Computed values

At the DFT-PBEsol level, ordered AlAs<sub>0.25</sub>Sb<sub>0.75</sub> [Pmm2] shows an E<sub>form</sub> of -0.18 eV per atom.
At the DFT (r2SCAN) level, Zr<sub>4</sub>LiZn<sub>3</sub> [P4/mmm] shows a cell volume per atom of 18.5 Å³/atom.
According to DFT-PBEsol, ordered Mg<sub>0.5</sub>Hg<sub>0.5</sub>S [P-4m2] (uniaxial [100] strain of -2%) (remark: without LO-TO splitting) has a highest phonon wavenumber at q = 0 (without LO–TO splitting) of 347 cm-1.
According to DFT (LDA), Sb<sub>2</sub>S<sub>2</sub>Se [R-3m] (external pressure of 3 GPa) (remark: without LO-TO splitting) has a highest phonon wavenumber at q = 0 (without LO–TO splitting) of 289 cm-1.
According to DFT (r2SCAN), Sc4Se3S [Pm-3m] has a theoretical band gap E<sub>g</sub> of 0.00 eV.
According to SCAN, CdIr<sub>2</sub>Sn<sub>2</sub> [P-3m1] has a theoretical band gap E<sub>g</sub> of 0.00 eV.
According to hybrid DFT (HSE06), Fr<sub>6</sub>H<sub>2</sub>BrCl<sub>3</sub> [Cm] has a cell volume per atom of 43.9 Å³/atom.
At the DFT (r2SCAN) level, Rb<sub>2</sub>K<sub>3</sub>NaF<sub>6</sub> [C2] shows a Na–neighbour distance averaged over the 5 closest atoms of 2.318 Å and a K–neighbour distance averaged over the 5 closest atoms of 2.540 Å.
At the DFT-PBEsol level, TaSi<sub>3</sub>C<sub>4</sub> [P3m1] shows a B<sub>0</sub> of 215 GPa.
According to PBEsol+U, CuBOSe [Cc] (external pressure of 6 GPa) has a theoretical direct gap E<sub>g</sub>,dir of 1.975 eV.
According to DFT (r2SCAN), Nb4V3WAl4 [P2/m] has a V–neighbour distance averaged over the 6 closest atoms of 2.537 Å and a W–neighbour distance averaged over the 6 closest atoms of 2.575 Å.
According to DFT (r2SCAN), Zr<sub>2</sub>RuRh [Fm-3m] has a cell volume per atom of 17.5 Å³/atom.
According to vdW-DF2, Zr<sub>2</sub>WSi<sub>6</sub> [C222] has an E<sub>form</sub> of -0.07 eV per atom.
According to hybrid DFT (HSE06), lead thiosilicate [P2<sub>1</sub>/m] has a cell volume per atom of 25.3 Å³/atom. Measurements on Pb2SiS4 (P21/c) find a volume of 24.43 Å³/atom (diffraction).
At the DFT-PBEsol level, GeAlGaO<sub>4</sub> [Cc] (remark: doubtful) shows a CBM effective mass of 1.29 m0.
According to PET-MAD-S 1.6 (machine-learned potential), ordered Mg<sub>0.8</sub>Hg<sub>0.2</sub>O [I4/m] has an elastic stiffness coefficient c<sub>44</sub> of 104.6 GPa, a Poisson's ratio from the Hill-averaged bulk and shear moduli of 0.255, a longitudinal sound speed in the polycrystalline material of 6.601 km/s, a transverse wave speed c<sub>T</sub> in a polycrystalline solid of 3.788 km/s and a Debye temperature Θ<sub>D</sub> from the average sound velocity of 572.0 K.
At the rVV10 level, Hf<sub>3</sub>ZrMo<sub>2</sub>N<sub>6</sub> [P-6m2] shows a cell volume per atom of 11.5 Å³/atom.
At the DFT (r2SCAN) level, Ca<sub>3</sub>YLu<sub>2</sub>Ni<sub>6</sub> [Cmmm] (remark: without LO-TO splitting) shows a highest phonon wavenumber at q = 0 (without LO–TO splitting) of 212 cm-1.
At the DFT (r2SCAN) level, Ga2Te3 [I41md] (+0.75% biaxial strain in the (001) plane) shows a lowest optical phonon frequency at Γ (imaginary shown as negative) of 32.93 cm-1, an average high-frequency dielectric constant of 6.951 and a long-wavelength refractive index n<sub>∞</sub> averaged over polarisation directions of 2.636.
At the DFT (r2SCAN) level, MgSnN2 [I-42d] shows a directionally averaged hole effective mass (harmonic mean) of 0.429 m0.
According to DFT (r2SCAN), TiTaAu [P4/nmm] has a density of states within about 0.2 eV of the Fermi energy of 0.858 states/eV per atom, a ħω_p (directional average) of 4.439 eV, an intraband plasma frequency ω<sub>p</sub> (E ∥ ab) of 4.860 eV, a Drude ħω_p (c-axis component) of 3.444 eV, an orientationally averaged ρλ figure of merit of 10.15 10⁻¹⁶ Ω m² and a ρλ perpendicular to the c-axis of 8.289 10⁻¹⁶ Ω m².
At the DFT-PBEsol level, NaRhF6 [R-3] (-0.8% biaxial strain in the (0001) plane) shows a lowest optical phonon frequency at Γ (imaginary shown as negative) of 63.15 cm-1.
According to hybrid DFT (HSE06), CaAuP [P63/mmc] (remark: doubtful: it includes the strain energy of another functional's geometry) has an E<sub>form</sub> of -0.93 eV per atom.
At the DFT-PBEsol level, Al<sub>3</sub>BSb<sub>2</sub>As<sub>2</sub> [Amm2] shows an E<sub>form</sub> of 0.02 eV per atom.